VScSi₂ (space group Pmma, orthorhombic), at 2.5 GPa by GGA-PBE → average volume per atom 15.0 Å3/atom
BaB₂S₄ (space group Cc, monoclinic), +2.4% biaxial strain in the (100) plane by GGA-PBEsol → average volume per atom 21.2 Å3/atom; vs measured: unstrained BaB2S4 (Cc): volume 20.99 Å³/atom (diffraction)
YLaO₃ (space group P3m1, trigonal) by DFT-LDA → average volume per atom 14.3 Å3/atom
InAl3O6 (space group R3) by MACE-MPA-0 (machine-learned potential) → average volume per atom 9.7 Å3/atom
MoZn₃N₄ (space group P2₁, monoclinic) by r²SCAN → average volume per atom 12.5 Å3/atom; vs measured: MoZn3N4 (Pmn21): volume 12.33 Å³/atom (295 K, diffraction)
TaMo3S5Te3 (space group Pm), -3.6% biaxial strain in the (001) plane by PBE+D3(BJ) → average volume per atom 18.9 Å3/atom
SnMgSSe (space group R3m, rhombohedral) by GGA-PBEsol → average volume per atom 22.2 Å3/atom
MoWSe₃Te (space group P3m1, trigonal), -1.5% uniaxial strain along [1-100] by DFT-LDA → average volume per atom 20.2 Å3/atom
L21 InCu₂Sc by GGA-PBEsol → average volume per atom 15.7 Å3/atom; vs measured: volume 16.09 Å³/atom (diffraction)
AgNi₄Co₂Fe (space group Pmm2, orthorhombic) by MACE-MPA-0 (machine-learned potential) → average volume per atom 12.0 Å3/atom
MoHfN₂ (space group P6̄m2, hexagonal), -2% biaxial strain in the (0001) plane by GGA-PBE → average volume per atom 10.6 Å3/atom
Cu₃Co₅ (space group P6̄m2, hexagonal), -1.2% biaxial strain in the (0001) plane by SevenNet-l3i5 (machine-learned potential) → average volume per atom 11.1 Å3/atom
hexagonal perovskite MgCsCl₃ by GGA-PBE → average volume per atom 30.1 Å3/atom
ScAlGa6O12 (space group P1), +0.75% biaxial strain in the (001) plane by GGA-PBE → average volume per atom 11.2 Å3/atom
Hf3SiO4 (space group Imm2) by GGA-PBE → average volume per atom 12.8 Å3/atom
NbHfPb₂O₆ (space group I4mm, tetragonal) by GGA-PBEsol → average volume per atom 13.6 Å3/atom